Formula  Symmetry  System  Functional  Remark  Calculated E_gap [eV]  measured
Nb6ZnSn  Pm-3, no. 200  -  DFT-PBEsol  -  0.0  -
ferroelectric orthorhombic zirconia  -  -  GLLB-SC  -  7.0  ZrO2 (phase not stated): band gap 5.8 eV
tantalum (Ta)  Im-3m, no. 229  +2% biaxial strain parallel to (001), zero out-of-plane strain  DFT-PBEsol  -  0.0  unstrained Ta (Im-3m): band gap 0 eV (a metal, no gap)
LiBiSCl2  Cmcm, no. 63  -  hybrid DFT (HSE06)  -  3.2  -
TiTaAl4  Amm2  -3% uniaxial strain along [010]  DFT-PBEsol  -  0.0  -
TiSiC2  P6_3mc, no. 186  -4.5% strain applied along the [1-100] axis  DFT-PBE  -  0.8  -
CoTiF6  Fm-3m, no. 225  ε_biax = -1.5% in the (001) plane  AM05  not the ground state  0.0  -
cubic CsPbBr3  Pm-3m  -  DFT (r2SCAN)  -  2.0  -
gamma-tellurium dioxide  P2_12_12_1, no. 19  +2% biaxial strain parallel to (100), zero out-of-plane strain  PBE0@PBE  -  4.7  unstrained TeO2 (P41212): optical gap 3.5 eV
AuNiPdGe  P3m1, no. 156  in the unit cell of AuNiPdSn  DFT-PBEsol  -  0.0  -
ordered Ge0.5Sn0.5O  -  two-dimensional structure  HSE06@PBE  -  3.6  -
ordered Sn0.75Ge0.25Se  Pm, no. 6  +1% biaxial strain parallel to (001), zero out-of-plane strain  r2SCAN+rVV10  -  0.9  -
VMoS2Se2  P3m1, no. 156  -  DFT (LDA)  -  0.0  -
ordered WS0.5Se1.5  P3m1, no. 156  -  DFT (r2SCAN)  -  0.9  -
wurtzite boron phosphide  -  -  PBE0@PBE  -  2.4  BP (phase not stated): band gap 2.1 eV (approximate value)
lead zirconate (PbZrO3)  Pnma, no. 62  -  HSE06@PBE  -  3.8  -
HfZrSn2Se8  -  two-dimensional structure  HSE03  doubtful: the step to a band edge, which was taken from another method's bands, may not hold here  0.0  -
ordered In0.5Ga0.5N  P-4m2, no. 115  -  HSE06@PBE  -  1.3  In0.5Ga0.5N (alloy, wurtzite, P63mc): band gap 1.75 eV (film, 295 K, optical absorption)
Li2VNbO6  Amm2, no. 38  in the unit cell of Li2TaNbO6  hybrid DFT (HSE06)  -  3.7  -
Ni3Ag3GaBi  Pmm2, no. 25  -  DFT-PBEsol  -  0.0  -
ferruccite (NaBF4)  Cmcm  -  LAK  -  8.3  -
potassium bromide (KBr)  Fm-3m, no. 225  in the unit cell of KI  B3PW91  -  5.7  unstrained KBr (Fm-3m): band gap 7.4 eV
ordered Ga2Se1.5Te1.5  Cm, no. 8  -  PBE+D3(BJ)  -  0.0  -
α-Si3N4  P31c  +1.8% shear strain between [0001] and [1-100]  PBE0@PBE  -  6.8  unstrained Si3N4 (P31c): optical gap 5.6 eV (powder, diffuse reflectance edge)
ordered AlP0.6As0.4  I-4m2, no. 119  -  HSE06+D3(BJ)  -  2.2  -
GaAl2P2N  Imm2, no. 44  -  HSE06@PBE  -  1.6  -
cubic Laves phase lanthanum dialuminide  Fd-3m, no. 227  -  DFT-PBE  -  0.0  band gap 0 eV (a metal, no gap)
Ga2AlN3  Cm  -  HSE06@PBE  -  3.7  Ga2AlN3 (alloy, P63mc): band gap 4.09 eV (film, photoluminescence peak)
antiperovskite Sc3AlC  Pm-3m  -  SCAN  -  0.0  -
V2W2CN3  Pmm2  -1% biaxial strain in the (001) plane  DFT-PBEsol  -  0.0  -
In2Al2GaSb5  C2, no. 5  -  SCAN  -  0.6  -
hafnium oxide (HfO2)  Pbca, no. 61  -  HSE06@PBE  -  5.8  HfO2 (phase not stated): band gap 5.65 eV (300 K)